Simulation summary

monoclinic RbTlSb2S4 [C2]
functional: r²SCAN
ρ_calc: 4.437 g/cm³
average nearest-neighbor distance: 2.648 Å
length of lattice vector a: 9.276 Å
lattice parameter b: 9.049 Å
lattice constant c: 6.917 Å
β (conventional cell): 121.5 deg

trigonal Ni2Ga2Sn [P-3m1], -1.5% biaxial strain in the (0001) plane
functional: HSE03
lowest zone-center optical phonon frequency (negative if imaginary): 108.5 1/cm

monoclinic ordered Ru3Zn2Si0.5Ge0.5 [C2/m]
functional: PBEsol
electronic density of states near the Fermi level (within about 0.4 eV): 0.964 states/eV per atom
arithmetic mean of the Voigt and Reuss shear moduli: 82.40 GPa
modulus of elasticity (Hill average): 219.7 GPa
maximum zone-centre phonon frequency ω_max of the modelled cell: 370.3 1/cm
formation energy referenced to the Cmmm phases of Ru3Zn2Si and Ru3Zn2Ge: 2.294 meV atom⁻¹
Poisson's ratio (Voigt–Reuss–Hill average): 0.333

orthorhombic Ti5Pd [Cmmm], +1% uniaxial strain along [100]
functional: r²SCAN
cell volume per atom: 16.5 Å³ per atom

NbHf3C4 [Pmmm]
functional: vdW-DF2
ΔEf: -0.92 eV per atom

orthorhombic In4GaP4Bi [Imm2]
functional: HSE06
calculated band gap: 0.00 eV

KRbSe [F-43m]
functional: PBEsol+D3(BJ)
remark: doubtful
directional harmonic mean hole mass ⟨1/mh*⟩⁻¹: 2.556 m0

tetragonal CsLiZnO2 [I-4m2]
functional: ωB97X
calculated band gap: 9.08 eV

tetragonal NaZnAsO4 [I-4], +2% uniaxial strain along [100], other dimensions held
functional: PBEsol
E(ε) − E(0): 1.231 meV atom⁻¹
tension-positive uniaxial stress: 1.362 GPa

VTa2B2 [P4/mbm]
functional: PBEsol
ΔEf: -0.79 eV per atom

tetragonal ZrTiAg [I4mm], -1% uniaxial strain along [100]
functional: r²SCAN+D3(BJ)
calculated band gap: 0.00 eV

tetragonal ZrSn2CuN [P4/mmm]
functional: HSE06
stiffness matrix element C11: 104.5 GPa
stiffness matrix element C12: 64.87 GPa
stiffness matrix element C13: 56.25 GPa
stiffness matrix element C33: 320.3 GPa
stiffness matrix element C44: -18.93 GPa

cubic ScSeCl [F-43m]
functional: PBEsol+SOC
conduction-band effective mass: 1.32 m0

triclinic NaAgHgGeSSe3 [P1]
functional: PET-OMat-S (machine-learned potential)
ΔEf: -0.40 eV per atom

cubic ordered Mg0.25Cd0.75S [P-43m], -1.6% biaxial strain in the (001) plane
functional: HSE06
calculated band gap: 2.63 eV

hexagonal Zr3AuGa5 [P-62m]
functional: PET-OMat-S (machine-learned potential)
lowest zone-center optical phonon frequency (negative if imaginary): 46.99 1/cm

hexagonal ScCo3B2 [P6/mmm], +1% uniaxial strain along [11-20]
functional: TM
cell volume per atom: 10.0 Å³ per atom
experiment: unstrained ScCo3B2 (P6/mmm): volume 10.23 Å³/atom (diffraction)

rhombohedral Y2AlC [R-3m]
functional: r²SCAN+SOC
ΔEf: -0.39 eV per atom

half-Heusler ScPtSb
functional: HSE06
calculated lowest direct bandgap: 1.489 eV

tetragonal Sr2IrCoSi2 [P-4m2]
functional: AM05
remark: doubtful: it includes the strain energy of another functional's geometry
ΔEf: -0.61 eV per atom

orthorhombic ordered Ga0.75Al0.25P0.5As0.5 [Fmm2], +1.8% shear strain between [010] and [001]
functional: PBEsol
remark: doubtful
average ε∞: 11.11
n_avg (long-wavelength limit, mean over directions): 3.334

trigonal Cd5Cu [P-3m1]
functional: HSE06
ΔEf: 0.04 eV per atom

hexagonal BaNiO3 [P6_3mc], +0.8% uniaxial strain along [1-100]
functional: HISS+SOC
calculated lowest direct bandgap: 3.701 eV

hexagonal BaInBO3F2 [P6_3/m]
functional: LDA
calculated lowest direct bandgap: 4.133 eV

SrPtCuZn [R3m]
functional: PBEsol
lowest zone-center optical phonon frequency (negative if imaginary): 69.86 1/cm
phonon-limited basal-plane resistivity at 300 K: 9.768 μΩ cm
phonon resistivity ρph parallel to c at T = 300 K: 46.90 μΩ cm
λep: 0.278
electronic MFP λe (T = 300 K): 12.49 nm

Zr4W [I4/m]
functional: PET-OMat-S (machine-learned potential)
lowest zone-center optical phonon frequency (negative if imaginary): 68.69 1/cm

monoclinic ordered Ba0.5Ca0.5Mg [C2/m]
functional: r²SCAN
cell volume per atom: 36.3 Å³ per atom

LaLiBi2 [P4/nmm]
functional: r²SCAN
ΔEf: -0.90 eV per atom

Zr5Ni3 [P4/mmm]
functional: HSE06
electronic density of states near the Fermi level (within about 0.2 eV): 0.714 states/eV per atom

Cd2ScIn3O8 [R-3m]
functional: HSE06
remark: doubtful: it includes the strain energy of another functional's geometry
formation energy referenced to the Fd-3m phases of CdIn2O4 and CdSc2O4: 15.69 meV atom⁻¹

orthorhombic YTiNO2 [I2_12_12_1]
functional: r²SCAN
directional harmonic mean hole mass ⟨1/mh*⟩⁻¹: 0.901 m0

trigonal In2GaAs2Sb [P3m1], -1.6% uniaxial strain along [0001]
functional: TM
electronic density of states near the Fermi level (within about 0.2 eV): 0.058 states/eV per atom
E(ε) − E(0): 1.708 meV atom⁻¹
tension-positive uniaxial stress: -1.325 GPa